Crystal; Symmetry; System; Functional; Remark; Result; experimental value
Pt (platinum); -; -; vdW-DF-cx; -; "C44 78.52 GPa; Poisson's ratio from the Hill-averaged bulk and shear moduli 0.405; aggregate compressional wave velocity V_P 4.069 km s⁻¹; transverse sound velocity v_t of the polycrystalline aggregate 1.625 km s⁻¹; Debye temperature from elastic constants 221.2 K"; C44 = 76.5 GPa (fcc), Poisson's ratio = 0.39 (298 K, annealed), longitudinal speed of sound = 4.08 km/s (polycrystal), transverse speed of sound = 1.67 km/s (298 K), Debye temperature = 225 K
Mn2O6TiZr; No. 146; -; PBE+U; -; calculated band gap 2.68 eV; -
HgZnCrO4; P4322; -; PBE+U; -; magnetic moment per atom 0.29 μB/atom; -
SiC; P-6m2; -; RPBE; -; E_form 1.08 eV/atom; SiC (phase not stated): formation enthalpy = -65.3 kJ/mol, or -0.338 eV/atom (298 K, marked uncertain)
LiMnP2; No. 14; -; DFT-PBE; -; volume 13.4 Å³/atom; -
In2LiMg2Pd3; No. 115; -; DFT-PBEsol; -; E_form -0.53 eV/atom; -
Cu2InO4Sc; No. 12; -; DFT-PBE; doubtful; harmonic mean of the directional hole effective masses 3.721 m₀; -
Bi2FeO6Ru; No. 146; +1% biaxial strain parallel to (0001), zero out-of-plane strain; DFT-PBEsol; -; calculated band gap 0.00 eV; -
HfN2Zr; No. 123; -; DFT-PBE; without LO-TO splitting; highest optical phonon frequency at Γ 496 cm-1; -
Cs2F2GaH4Li; No. 12; uniaxial strain ∥ [001]: -1%; DFT-PBEsol; -; volume 15.7 Å³/atom; -
Si8Ti7Zr; No. 47; -; PET-OMAD-S (machine-learned potential); -; incompressibility 130 GPa; -
zinc-blende GaAs; F-43m; -2% biaxial strain in the (001) plane; r2SCAN0; -; calculated minimum direct band gap 1.922 eV; unstrained GaAs (zincblende, F-43m): band gap = 1.43 eV
rock-salt yttrium phosphide; No. 225; -; LAK; -; E_form -1.81 eV/atom; formation enthalpy = -73.7 kcal/mol (NaCl type)
Cd2SeTe; P3m1; -; DFT-HSE06; -; calculated band gap 0.69 eV; -
YInAl2N4; P4/mmm; -; DFT-PBE; doubtful: it includes the strain energy of another functional's geometry; E_form -0.62 eV/atom; -
RuRh; P2/m; +1.5% biaxial strain in the (010) plane; rev-vdW-DF2; doubtful: it includes the strain energy of another functional's geometry; E_strained − E_unstrained 19.07 meV atom⁻¹; -